Simulation summary

Task: estimate the HSE06@PBE result for Al$_2$PAs [P-4m2, No. 115] (-1.2% isotropic strain within the (001) plane).
Answer: theoretical smallest valence-to-conduction band gap at the same k-point 2.193 eV

Task: estimate the PET-OMat-S+D3(BJ) (machine-learned potential) result for In$_2$S$_3$ [R-3m, No. 166] (-1% uniaxial deformation along [1-100]).
Answer: V/N 22.1 Å³/atom
Measurements on unstrained In2S3 (R-3c) find a volume of 21.83 Å³/atom (diffraction).

Task: estimate the rev-vdW-DF2 result for PbSc4Te7 [P-3m1].
Answer: theoretical smallest valence-to-conduction band gap at the same k-point 0.918 eV

Q: What does PET-OMat-S (machine-learned potential) give for CrFeB$_4$ [P-6m2, No. 187] (remark: without LO-TO splitting)?
A: The maximum zone-center phonon frequency (no LO-TO splitting) is 761 cm^-1.

Task: estimate the PBE result for WMoN$_2$ [P3m1, No. 156] (ε$_{biax}$ = +2% in the (10-10) plane, all other strains zero) (remark: doubtful).
Answer: average band velocity magnitude at E$_F$ 3.306 10⁵ m/s

Task: estimate the Stillinger-Weber (force field) result for Hg$_5$Zn$_3$S$_7$Se [P3m1, No. 156].
Answer: V/N 23.3 Å³/atom

Q: What does PBE give for K$_3$Cl$_2$Br [P-6m2, No. 187] (P-6m2-type order, 19% pairs of dissimilar atoms)?
A: The ρ is 2.192 g cm⁻³, the average distance from each atom to its closest neighbor is 3.229 Å, the length of lattice vector a is 4.442 Å and the cell parameter along the c axis is 23.77 Å.

Task: estimate the WC result for zinc-blende SiGe.
Answer: theoretical smallest valence-to-conduction band gap at the same k-point 1.503 eV

Task: estimate the PBEsol result for Sb2SeTe2 [C2/m].
Answer: V/N 29.8 Å³/atom
In the lab, Sb2SeTe2 (R-3m) shows a volume of 30.32 Å³/atom (302 K, diffraction).

Task: estimate the PBEsol result for Fe$_2$Co$_2$Ni [I4mm, No. 107] (+3.6% [110]/[001] shear strain).
Answer: magnetization M 1.83 Bohr magnetons per atom

Task: estimate the LAK result for a freestanding sheet of GeBi$_2$STe$_3$ (uniaxial ΔL/L$_0$ = +4.5% along the in-plane direction orthogonal to a shortest lattice vector).
Answer: theoretical smallest valence-to-conduction band gap at the same k-point 0.452 eV

Task: estimate the PBE+D3(BJ) result for 3R-MoS2 [R3m] (at 1 GPa).
Answer: length of lattice vector a 3.144 Å, cell parameter along the c axis 17.71 Å, ρ 5.259 g cm⁻³, average distance from each atom to its closest neighbor 2.395 Å, minimum first-shell coordination distance d$_{min}$ of Mo 2.395 Å and maximum first-shell Mo–neighbour separation r$_{max}$ 2.396 Å
When MoS2 (3R, R3m) at ambient pressure is measured, the density is 5.0098 g/cm³ (single crystal). When MoS2 (molybdenite-3R, R3m) at ambient pressure is measured, a = 3.16, c = 18.45 Å.